Calculated properties

When Ti₇Fe₄Co₂ (#12) (under an applied pressure of 3 GPa) is calculated with PET-OMat-S (machine-learned potential), the cell volume per atom is 13.3 Å³ per atom.
We ran AM05 on Cu₂In (#12) and found that its cell volume per atom is 14.7 Å³ per atom.
When Cu₂CoGaSe₄ (#42) (parallel spins) is calculated with AM05, the cell volume per atom is 21.4 Å³ per atom.
We ran GGA-PBEsol on ScTiMn₂ (#123) and found that its cell volume per atom is 14.3 Å³ per atom.
We ran MACE-MPA-0 (machine-learned potential) on Ga5N2P2As (Imm2) (+2% uniaxial strain along [010]) and found that its cell volume per atom is 17.4 Å³ per atom.
We ran SevenNet-0 (machine-learned potential) on LaCuAl (P-6m2) and found that its cell volume per atom is 22.5 Å³ per atom.
We ran GGA-PBEsol on Fe2Pt2Pd5 (C2/m) (no spin) and found that its cell volume per atom is 13.7 Å³ per atom.
We ran GGA-PBEsol on YGaN₂ (#156) and found that its cell volume per atom is 14.5 Å³ per atom.
When MoB (#141) ([001] axis strained uniaxially by +1%) is calculated with HSEsol, the cell volume per atom is 10.1 Å³ per atom. In experiments on unstrained MoB (I41/amd), the volume is 10.23 Å³/atom (diffraction).
When BaCa3Rh6Cu2 (R3m) (-3.6% uniaxial strain along [0001]) is calculated with MACE-MPA-0 (machine-learned potential), the cell volume per atom is 18.3 Å³ per atom.
When Ni2AgCu5 (C2/m) (+1% uniaxial strain along [001]) is calculated with r²SCAN, the cell volume per atom is 12.0 Å³ per atom.
We ran BEEF-vdW on Cs₂LiMnI₆ (#164) and found that its cell volume per atom is 42.6 Å³ per atom.
We ran PET-OMAD-S (machine-learned potential) on Be2Si (Fm-3m) and found that its cell volume per atom is 12.1 Å³ per atom.
When V4TiC5 (R-3m) (-2% biaxial strain in the (0001) plane) is calculated with GGA-PBEsol, the cell volume per atom is 8.7 Å³ per atom.
When Rh3ReAs4 (Pm) (+2% biaxial strain in the (001) plane) is calculated with HSE, the cell volume per atom is 15.6 Å³ per atom.
When Mg₅Ag₃ (#65) is calculated with r²SCAN, the cell volume per atom is 18.7 Å³ per atom.